Calculated properties

- (100)-oriented MgIn2Te4 surface (I-4, #82): r2SCAN+rVV10 (remark: about 0.4 eV less on a face of like energy) depth of the conduction band minimum below the vacuum level in semilocal DFT 4.36 eV, ionization potential (semilocal DFT) 6.03 eV
- ThBi (Pm-3m): r2SCAN formation energy of the most stable exchange antisite pair 2.38 eV
- (101)-oriented CaPbSnO3 surface (Pnma, #62): r2SCAN (remark: perhaps lowered by a distortion) γ_surf 0.48 J/m2
- TaRh4Al5 (P4/mmm, #123): r2SCAN root mean square Fermi velocity 5.42 10⁵ m/s, ω_p (E ∥ a) 3.97 eV, plasma energy along the b direction 3.97 eV, ω_p,c 3.48 eV
- Cu2MgSiS4 (Pmn21): r2SCAN electron effective mass m* 0.56 mₑ
- (110)-oriented Ru5ZnGe4 surface (P4/mmm, #123): r2SCAN molecular N2 adsorption energy (DFT, r2SCAN) -0.93 eV
- Zn3MoN4 (Pmm2, #25): HSE06 ΔH_f -0.07 eV atom⁻¹
- (11-2)-oriented In3Sn surface (C2/m, #12): RPBE γ_surf 0.22 J/m2
- CuMg2GaS4 (I-42m, #121): r2SCAN formation energy of the most stable exchange antisite pair 0.27 eV
- In3GaBi4 (P-43m, #215): HSE06 calculated bandgap energy 0.00 eV
- Ca2Pt2Al (C2/c, #15): r2SCAN shear modulus μ 38 GPa, Young modulus 100 GPa
- Li2MnSiO4 (Pmn21, #31): r2SCAN shear modulus μ 47 GPa, Young modulus 120 GPa
- AgAlO2 (P63/mmc): r2SCANh V/N 10.9 Å^3/atom [measured: volume = 11.09 Å³/atom (diffraction)]
- SrAl2S4 (Fddd): HSE06 magnetic moment 0.00 Bohr magnetons per atom
- (110)-oriented MnRuSn4 surface (I422, #97): r2SCAN (remark: on the second side of (110), C next to Ru, H to Mn and Ru) r2SCAN dissociative adsorption energy of CH4 (adjacent fragments) 0.89 eV
- Ac5SnTe4 (I4/m, #87): r2SCAN V/N 38.4 Å^3/atom
- Ag2CdGeS4 (I-4, #82): r2SCAN ΔH_f -0.44 eV atom⁻¹
- chalcopyrite BeGeN2: HSE06 calculated bandgap energy 4.46 eV [measured: BeGeN2 (Pmc21): band gap = 4.9 eV (powder, diffuse reflectance)]
- Y2W3O12 (C2/c, #15): r2SCAN V/N 13.5 Å^3/atom
- Al3BC3 (P63/mmc, #194), neutral aluminum vacancy defect: r2SCAN net magnetic moment of the vacancy supercell relative to the pristine supercell 0.00 μB
- Y16CrMo15O48 (P-1, #2): r2SCAN+U ΔH_f -2.98 eV atom⁻¹
- Mn5In2Si (I4/mmm, #139): r2SCAN V/N 15.9 Å^3/atom
- Ca5Rh2 (C2/c, #15): r2SCAN shear modulus μ 18 GPa, Young modulus 47 GPa
- (101)-oriented CeIn2Bi surface (P4/mmm, #123): r2SCAN γ_surf 0.68 J/m2